Compound, Space group, Functional, Cell volume per atom [Å³ per atom], observed
pyrochlore calcium pyroantimonate, -, r2SCAN+U, 13, volume 12.27 Å³/atom (diffraction)
Ba2La7As3Se6, I4/mmm, r2SCAN meta-GGA, 30, -
Cu3AlSiSe5, Cc, HSE06 hybrid DFT, 21, -
Mg8Hg7TcSe8S8, "R3m, #160", r2SCAN+rVV10, 26, -
LaLuSe3, Cmcm, r2SCAN+rVV10, 26, -
Mg6Sb2Te3, "I-4m2, #119", r2SCAN+rVV10, 31, -
Zr5Sn3, P63/mcm, r2SCAN meta-GGA, 23, -
Ga5AlSb5As, "P3m1, #156", r2SCAN+rVV10, 27, -
Y2CuPO2, "P63/mmc, #194", r2SCAN meta-GGA, 15, -
Be7H4Te5, "P1, #1", r2SCAN+rVV10, 17, -
Sc24GeTe12S23, "Pmm2, #25", HSEsol, 24, -
Dy2CF2, P-3m1, r2SCAN+rVV10, 14, -
Ca4Al6O12(O2), "R3m, #160", HSE06 hybrid DFT, 15, -
tungsten ditelluride, "C2/m, #12", r2SCAN+rVV10, 26, -
PmAl3, R-3m, r2SCAN meta-GGA, 20, -
Fe8SnSe18, "P-1, #2", r2SCAN+rVV10, 17, -